* cyclohexaselenium (elemental selenium): rev-vdW-DF2 atomic volume 25.9 Å³ per atom; vs observed: volume 27.51 Å³/atom (diffraction)
* tetragonal Mn3Ir (I4/mmm), -1.2% biaxial strain in the (001) plane: r2SCAN (remark: doubtful) DOS near EF (about ±0.2 eV) 0.868 states/eV per atom, spin polarisation near the Fermi level 32.50 %, largest single-site spin moment (m_max) 2.830 μ_B; vs observed: unstrained Mn3Ir (L12 (AuCu3 type), Pm-3m): ordered moment 2.6 μB (for Mn)
* orthorhombic CoSi2 (cobalt disilicide) (Pnnm): RPA@r2SCAN energy relative to the I4/mcm phase 124.4 meV per atom
* trigonal Ga7AlTe2Se6 (P3m1), at 2 GPa: r2SCAN+D3(BJ) atomic volume 24.5 Å³ per atom
* Sc2GeS (P3m1): PBEsol computed band gap 0.00 eV
* Ti2Te3 (R-3): optB86b-vdW (remark: doubtful: it includes the strain energy of another functional's geometry) formation enthalpy -0.74 eV atom⁻¹
* tetragonal CrFe5Al2 (I4/mmm): LDA magnetic moment per atom 0.44 μ_B/atom
* orthorhombic SnO (tin(II) oxide) (Pmn2_1): r2SCAN+D3(BJ) length of lattice vector a 3.307 Å, unit-cell edge length b 5.743 Å, c-axis length 4.038 Å, mass density 5.834 g/cm³, average nearest-neighbor distance ⟨dNN⟩ 2.122 Å, shortest bond length from Sn to its first coordination sphere 2.122 Å; vs observed: SnO (cubic or tetragonal): density 6.446 g/cm³
* tetragonal Ru5InAl4 (P4/mmm): MACE-MPA-0 (machine-learned potential) VRH shear modulus G 104.7 GPa, isotropic Young's modulus in the Voigt–Reuss–Hill (VRH) scheme 263.3 GPa, second-order elastic constant C11 315.2 GPa, second-order elastic constant C12 104.3 GPa, second-order elastic constant C13 121.3 GPa, second-order elastic constant C33 306.4 GPa
* tetragonal Sc4As2PSe (P4/mmm): PBEsol bulk elastic modulus 97 GPa
* C7H10Se5 (P1): r2SCAN direction-averaged hole mass mh (harmonic mean) 2.089 m_0
* La2NTeF (C2/m), on the lattice of La2NSeF: r2SCAN average nearest-neighbor distance ⟨dNN⟩ 2.540 Å, mean distance between the tellurium site and the 5 closest atoms 3.260 Å
* trigonal MgInVCl6 (P312): r2SCAN formation enthalpy -1.63 eV atom⁻¹
* tetragonal CrCo4Ga3 (P4/mmm), at 4 GPa: PBEsol atomic volume 11.2 Å³ per atom
* monoclinic ZnHg3TeSe3 (Cm): PET-OMat-S+D3(BJ) (machine-learned potential) VRH shear modulus G 13.56 GPa, isotropic Young's modulus in the Voigt–Reuss–Hill (VRH) scheme 37.01 GPa, Poisson's ratio νH in the Hill approximation 0.365, vL (polycrystal) 2.938 km s⁻¹, transverse sound velocity vt of the polycrystalline aggregate 1.356 km s⁻¹, Debye temperature ΘD from the average sound velocity 148.0 K
* C18H10S4 (P-1): HSE06+D3(BJ) computed band gap 1.56 eV
* monoclinic Cu2HgSiSTe3 (Cm): SevenNet-0 (machine-learned potential) formation enthalpy -0.19 eV atom⁻¹
* rhombohedral MgPb2Sn2S5 (R3m): revTPSS (remark: doubtful: it includes the strain energy of another functional's geometry) formation enthalpy -0.69 eV atom⁻¹
* monoclinic CsTaSb2O8 (C2/m): LDA formation enthalpy -2.00 eV atom⁻¹
* cubic Cr6GaP (Pm-3): SevenNet-l3i5 (machine-learned potential) min. optical phonon freq. at Γ (imag. as negative) 165.5 1/cm
* orthorhombic CrFe (Pmma): PET-OMat-S (machine-learned potential) formation enthalpy 0.14 eV atom⁻¹
* orthorhombic Ta4IrZn3 (Pmmm): HSE06 (remark: without LO-TO splitting) highest Γ-point phonon frequency 227 1/cm
* VFe3 (I4/mmm): N12 (remark: doubtful) formation enthalpy -0.01 eV atom⁻¹
* delta-AuSn, +2% biaxial strain in the (0001) plane: AM05 DOS near EF (about ±0.2 eV) 0.339 states/eV per atom, average Fermi velocity 11.51 10⁵ m/s, E_strained − E_unstrained 8.810 meV per atom, average in-plane stress (tensile positive) 2.920 GPa